Computed values

Calculations on WMo3O12 in Pm (-1% biaxial strain in the (001) plane) with rev-vdW-DF2 yield a cell length a of 3.830 Å, a unit-cell parameter b of 3.684 Å, a cell parameter along the c axis of 14.41 Å, a crystal density of 5.419 g/cm³, a ⟨dNN⟩ of 1.776 Å and a shortest Mo–neighbor distance in the first coordination shell of 1.680 Å.
With DFT (PBEsol), we obtain for Sn6O in P-31m (at 4 GPa) a cell length a of 5.858 Å, a cell parameter along the c axis of 5.224 Å, a crystal density of 7.789 g/cm³, a ⟨dNN⟩ of 2.430 Å, a shortest O–neighbor distance in the first coordination shell of 2.430 Å and a distance from oxygen to the furthest atom in its first coordination sphere of 2.430 Å.
Calculations on BaCaTi2O6 in No. 99 (under biaxial strain of -1% in the (001) plane) with DFT (PBE) yield a cell length a of 5.477 Å, a cell parameter along the c axis of 4.435 Å, a crystal density of 4.607 g/cm³, a ⟨dNN⟩ of 2.011 Å, a shortest Ca–neighbor distance in the first coordination shell of 2.358 Å and a distance from calcium to the furthest atom in its first coordination sphere of 2.358 Å.
Calculations on Nb2TiVO8 in No. 8 with DFT-LDA yield a cell length a of 12.27 Å, a unit-cell parameter b of 3.852 Å, a cell parameter along the c axis of 6.527 Å, a crystal density of 4.651 g/cm³, a ⟨dNN⟩ of 1.878 Å and a β angle of the conventional unit cell of 107.2 degrees.
With DFT (PBE), we obtain for ZrMoN2 in No. 164 a cell length a of 2.966 Å, a cell parameter along the c axis of 5.832 Å, a crystal density of 8.040 g/cm³, a ⟨dNN⟩ of 2.226 Å, a shortest Mo–neighbor distance in the first coordination shell of 2.203 Å and a distance from molybdenum to the furthest atom in its first coordination sphere of 2.203 Å.
With PBE+D3(BJ), we obtain for tetragonal germanium dioxide (pressurized to 8 GPa) a cell length a of 4.389 Å, a cell parameter along the c axis of 2.884 Å, a crystal density of 6.253 g/cm³, a ⟨dNN⟩ of 1.882 Å and an average of the 6 shortest interatomic distances from the Ge site of 1.886 Å. In the lab, GeO2 (rutile, P42/mnm) at ambient pressure shows a = 4.394, c = 2.852 Å. In the lab, GeO2 (α, tetragonal, P42/mnm) at ambient pressure shows a density of 6.239 g/cm³ (293 K).
With DFT (PBEsol), we obtain for InAlPSb in No. 25 (pressurized to 2 GPa) a cell length a of 5.207 Å, a unit-cell parameter b of 5.182 Å, a cell parameter along the c axis of 3.118 Å, a crystal density of 5.813 g/cm³, a ⟨dNN⟩ of 2.679 Å and a shortest In–neighbor distance in the first coordination shell of 2.650 Å.
With DFT (PBEsol), we obtain for magnetite (iron(II,III) oxide) in No. 227 a cell length a of 8.267 Å, a crystal density of 5.445 g/cm³, a ⟨dNN⟩ of 1.905 Å, a shortest Fe–neighbor distance in the first coordination shell of 1.855 Å and a distance from iron to the furthest atom in its first coordination sphere of 2.030 Å. In the lab, it shows a = 8.394 Å (magnetite, natural mineral from schist) and a density of 5.18 g/cm³ (magnetite, inverse spinel).
Calculations on HfTi3S7Se in No. 156 (pressurized to 4.5 GPa) with PBE+D3(BJ) yield a cell length a of 3.377 Å, a cell parameter along the c axis of 21.47 Å, a crystal density of 4.900 g/cm³, a ⟨dNN⟩ of 2.429 Å and an average of the 6 shortest interatomic distances from the Ti site of 2.420 Å.
Calculations on NaAg2 in No. 227 with DFT (PBE) yield a cell length a of 8.017 Å, a crystal density of 6.154 g/cm³ and a ⟨dNN⟩ of 2.998 Å. Experiment gives NaAg2 (Fd-3m) a = 7.923 Å (quoted from Kienast).
With DFT (PBEsol), we obtain for CoPt in No. 221 (pressurized to 6 GPa) a cell length a of 2.945 Å, a crystal density of 16.52 g/cm³, a ⟨dNN⟩ of 2.550 Å and an average of the 8 shortest interatomic distances from the Pt site of 2.550 Å. In experiments on CoPt (P4/mmm) at ambient pressure, the density is 15.5 g/cm³ (equiatomic permanent-magnet alloy).
Calculations on SrNi2As2 in No. 139 (under biaxial strain of +2.4% in the (001) plane) with DFT (PBE) yield a cell length a of 4.258 Å, a cell parameter along the c axis of 10.21 Å, a crystal density of 6.363 g/cm³, a ⟨dNN⟩ of 2.588 Å, a shortest Ni–neighbor distance in the first coordination shell of 2.403 Å and a distance from nickel to the furthest atom in its first coordination sphere of 2.403 Å. When unstrained SrNi2As2 (ThCr2Si2-type tetragonal, I4/mmm) is measured, a = 4.137, c = 10.188 Å (single crystal, 124 K, single-crystal x-ray diffraction).
Calculations on titanium monosilicide in No. 65 (uniaxial [010] strain of +1%) with DFT (PBE) yield a cell length a of 3.629 Å, a unit-cell parameter b of 4.256 Å, a cell parameter along the c axis of 3.803 Å, a crystal density of 4.295 g/cm³, a ⟨dNN⟩ of 2.628 Å and a shortest Si–neighbor distance in the first coordination shell of 2.628 Å. Measurements on unstrained TiSi (orthorhombic, Pnma) find a density of 4.34 g/cm³ (printed as specific gravity).
Calculations on TiCoIrAl in Pmmm (-1% biaxial strain in the (010) plane) with DFT (PBE) yield a cell length a of 3.266 Å, a unit-cell parameter b of 4.073 Å, a cell parameter along the c axis of 4.036 Å, a crystal density of 10.08 g/cm³, a ⟨dNN⟩ of 2.596 Å and a shortest Al–neighbor distance in the first coordination shell of 2.596 Å.
Calculations on NbMo3S8 in Imm2 with PBE+D3(BJ) yield a cell length a of 3.190 Å, a unit-cell parameter b of 23.82 Å, a cell parameter along the c axis of 5.526 Å, a crystal density of 5.039 g/cm³, a ⟨dNN⟩ of 2.408 Å and a shortest Nb–neighbor distance in the first coordination shell of 2.433 Å.
Calculations on KLaHfFeO6 in No. 216 with DFT (PBEsol) yield a cell length a of 7.791 Å, a crystal density of 7.140 g/cm³ and a ⟨dNN⟩ of 2.058 Å.
With DFT (PBE), we obtain for cubic SrTiO3 in Pm-3m (-1.5% uniaxial strain along [111]) a cell length a of 3.931 Å, a crystal density of 5.017 g/cm³, a ⟨dNN⟩ of 2.125 Å, a shortest O–neighbor distance in the first coordination shell of 1.966 Å, a distance from oxygen to the furthest atom in its first coordination sphere of 1.966 Å and a ⟨ε⊥⟩ of 0.358 %. Experimentally, unstrained SrTiO3 (cubic perovskite, Pm-3m) has a = 3.897 Å. Experimentally, unstrained SrTiO3 (isometric, Pm-3m) has a density of 5.13 g/cm³ (single crystal).
Calculations on In2GaAlN4 in P3m1 (+1.5% biaxial strain in the (11-20) plane) with DFT (PBE) yield a cell length a of 3.397 Å, a cell parameter along the c axis of 11.23 Å, a crystal density of 5.732 g/cm³, a ⟨dNN⟩ of 2.004 Å, a shortest In–neighbor distance in the first coordination shell of 2.132 Å and a distance from indium to the furthest atom in its first coordination sphere of 2.231 Å.
Calculations on Ba2MnSnO6 in P-3m1 (+0.5% uniaxial strain along [0001]) with DFT (PBE) yield a cell length a of 5.894 Å, a cell parameter along the c axis of 5.300 Å, a crystal density of 5.670 g/cm³, a ⟨dNN⟩ of 2.139 Å, a shortest Sn–neighbor distance in the first coordination shell of 2.109 Å and a distance from tin to the furthest atom in its first coordination sphere of 2.109 Å.
With DFT-LDA, we obtain for low cristobalite (silica) a cell length a of 4.957 Å, a cell parameter along the c axis of 6.885 Å, a crystal density of 2.359 g/cm³, a ⟨dNN⟩ of 1.613 Å, a shortest Si–neighbor distance in the first coordination shell of 1.613 Å and a distance from silicon to the furthest atom in its first coordination sphere of 1.614 Å. Experiment gives SiO2 (P43212) a = 4.979 Å (cristobalite (tetragonal)) and a density of 2.26 g/cm³ (cristobalite, X-ray density, phase in fly ash sintered at 1200 C, X-ray diffraction).
With r2SCAN meta-GGA, we obtain for lead tellurite in No. 11 (uniaxial [010] strain of +1%) a cell length a of 4.373 Å, a unit-cell parameter b of 5.707 Å, a cell parameter along the c axis of 7.133 Å, a crystal density of 7.167 g/cm³, a ⟨dNN⟩ of 2.003 Å and a shortest Pb–neighbor distance in the first coordination shell of 2.486 Å. Experimentally, unstrained PbTeO3 (triclinic, P-1) has a density of 7.356 g/cm³ (X-ray density).
With DFT (PBEsol), we obtain for a sheet of SnGeTe2 a cell length a of 4.319 Å, a unit-cell parameter b of 4.410 Å, a ⟨dNN⟩ of 2.790 Å, a z_max − z_min of the atomic positions of 3.049 Å, a shortest Te–neighbor distance in the first coordination shell of 2.720 Å and a distance from tellurium to the furthest atom in its first coordination sphere of 3.171 Å.
With DFT (PBE), we obtain for MgLa2TiO6 in P21/c (at 6 GPa) a cell length a of 5.532 Å, a unit-cell parameter b of 5.564 Å, a cell parameter along the c axis of 9.578 Å, a crystal density of 6.148 g/cm³, a ⟨dNN⟩ of 2.054 Å and a shortest O–neighbor distance in the first coordination shell of 1.955 Å. In the lab, MgLa2TiO6 (P21/c) shows a = 5.564 Å (powder XRD, on the paper's own axes).
Calculations on fluorite ceria with DFT (PBEsol) yield a cell length a of 5.398 Å, a crystal density of 7.269 g/cm³, a ⟨dNN⟩ of 2.337 Å and a shortest interatomic distance involving Ce of 2.337 Å. As measured, it has a = 5.41 Å (fluorite, X-ray diffraction) and a density of 7132 kg/m³ (296 K).